DFT results

Formula; Space group; Case; Theory; Cell volume per atom [Å³ per atom]; measured
monoclinic ordered NiSi0.25Ge0.75; Pm; -2.4% biaxial strain in the (100) plane; DFT (LDA); 12; -
CaCu5-type LaNi5; P6/mmm; +3% biaxial strain in the (11-20) plane; PET-OMat-S (machine-learned potential); 15; unstrained LaNi5 (P6/mmm): volume = 14.42 Å³/atom (diffraction)
hexagonal ordered Zr0.5Ti0.5N; P-6m2; -; rSCAN; 11; -
alpha-quartz SiO2; P3221; +2% uniaxial strain along [0001]; non-SCC DFTB (tight binding); 13; unstrained SiO2 (P3221): volume = 13.03 Å³/atom (diffraction)
α-Ge; -; -; rev-vdW-DF2; 24; volume = 22.64 Å³/atom (298 K, diffraction)
trigonal Au2BiScO4; P-3m1; +1.5% biaxial strain in the (0001) plane; SevenNet-l3i5 (machine-learned potential); 17; -
Li2BiAsF12; P-1; -0.5% uniaxial strain along [001]; SevenNet-l3i5 (machine-learned potential); 14; -
cubic Y3InP4; Pm-3m; -; PET-MAD-S 1.6 (machine-learned potential); 23; -
cubic Al3BN4; P-43m; -; PBEsol+D3; 9; -
orthorhombic CoPd; Pmmn; -0.75% biaxial strain in the (010) plane; PET-OMat-S (machine-learned potential); 13; -
orthorhombic ordered Cu2Sb0.25As0.75; Amm2; +1% biaxial strain in the (010) plane; DFT-PBE; 15; -
orthorhombic Ga3PSb2; Imm2; -2.4% biaxial strain in the (010) plane; MACE-MPA-0 (machine-learned potential); 25; -
tetragonal Gd2CuO4; I4/mmm; -1.5% biaxial strain in the (001) plane; MACE-MPA-0 (machine-learned potential); 13; unstrained Gd2CuO4 (I4/mmm): volume = 12.75 Å³/atom (diffraction)
monoclinic NiPdSi2; P21; +3% biaxial strain in the (100) plane; DFT-PBEsol; 13; -
hexagonal ScAuGe; P63mc; -; DFT-PBE; 19; volume = 18.34 Å³/atom (diffraction)
trigonal ordered Mg0.5Zn0.5O; P-3m1; -1.2% uniaxial strain along [11-20]; DFT (r2SCAN); 9; -